Formula	Space group	Functional	Result	expt.
RbHgCrF6	P312	r2SCAN+U shifted to the HSE06 gap	direct optical absorption onset E_onset at 1 μm⁻¹ 4.35 eV; calculated offset of the absorption onset above the band gap 0.24 eV; direct optical absorption onset E_onset at 10 μm⁻¹ 4.86 eV; 589 nm absorption coefficient due to k-conserving transitions 0.00 per μm; ideal PCE at 0.5 μm absorber thickness (direct transitions only) 0.0 %	-
FeGa3	P42/mnm	r2SCAN meta-GGA	B/G 1.57; longitudinal sound velocity 5.55 km s⁻¹; transverse sound velocity 3.26 km s⁻¹; average speed of sound 3.61 km s⁻¹; Debye temperature θD 431 K; theoretical minimum κL 1.1 W m-1 K-1	Debye temperature 382 K (single crystal, calorimetric, T^3 term of heat capacity below 3 K)
CrCo6Ga5	Cmmm	r2SCAN meta-GGA	resistivity–mean free path product along the worst axis 34.6 ×10⁻¹⁶ Ω m²	-
KIrSi	P4/nmm	HSE06 hybrid DFT	calculated Eg 0.00 eV	-
Dy12Mn5C15	P-62m	r2SCAN meta-GGA	cell volume per atom 14.9 Å^3/atom	-
HfNb3Ga2C2	P3m1	r2SCAN meta-GGA	abs. cross section per particle volume (small sphere in water, 400–700 nm) 12 μm²/μm³; abs. cross section per particle volume (small sphere in water, 700–1350 nm) 5.2 μm²/μm³	-
Cs2ZnSiTe4	Fddd	r2SCAN+rVV10	calculated smallest direct gap including spin–orbit coupling (SOC) 1.54 eV	-
SrTiO3	R-3c	r2SCAN shifted to the HSE06 gap	direct optical absorption onset E_onset at 1 μm⁻¹ 3.73 eV; calculated offset of the absorption onset above the band gap 0.32 eV; direct optical absorption onset E_onset at 10 μm⁻¹ 4.05 eV; 589 nm absorption coefficient due to k-conserving transitions 0.00 per μm; ideal PCE at 0.5 μm absorber thickness (direct transitions only) 0.5 %	-